Calculated properties

| compound | symmetry | case | theory | result | experiment |
|---|---|---|---|---|---|
| wurtzite ZnSe | P63mc | - | PW91 | theoretical electronic band gap 1.19 eV | band gap 2.83 eV (wurtzite, 300 K) |
| SiSn | P6_3mc | +1.5% equibiaxial strain in (0001) | LDA | E(ε) − E(0) 5.740 meV per atom; mean in-plane normal stress in the tension-positive convention 2.285 GPa | - |
| CuZnP | F-43m | - | PET-OMat-S (machine-learned potential) | polycrystalline longitudinal sound velocity 5.029 km s⁻¹; polycrystalline transverse sound velocity 2.737 km s⁻¹; Debye temperature derived from elastic moduli 366.8 K | - |
| YAg2Sn | Fm-3m | keeping the YPd2Sn lattice | optB88-vdW | D(E) averaged from about 0.2 eV below to about 0.2 eV above EF 0.315 states/eV per atom | - |
| BaGaSnH | P3m1 | - | GGA-PBEsol | B0 42 GPa | - |
| SnSiO4 | I-4 | keeping the GeSiO4 lattice | RPBE | theoretical Eg (direct) 3.967 eV | - |
| chalcopyrite CuInSe2 | I-42d | - | LDA | volume per atom 23.3 Å^3/atom | volume 24.24 Å³/atom (diffraction) |
| LaSn2Pb | P4/mmm | - | PET-OMAD-S (machine-learned potential) | volume per atom 27.6 Å^3/atom | - |